Calculated properties

Crystal & Symmetry & System & Theory & Remark & Result & measured \\
\hline
ordered MgS$_{0.2}$Te$_{0.8}$ & I$\bar{4}$m2 & - & vdW-DF-cx & doubtful: it includes the strain energy of another functional's geometry & formation energy -1.0 eV/atom & - \\
γ-Si$_{3}$N$_{4}$ & - & +1.6% uniaxial strain parallel to [001] & HSE06 & - & computed band gap 4.6 eV & unstrained Si3N4 (Fd-3m): band gap = 4.85 eV (powder, soft X-ray emission and absorption) \\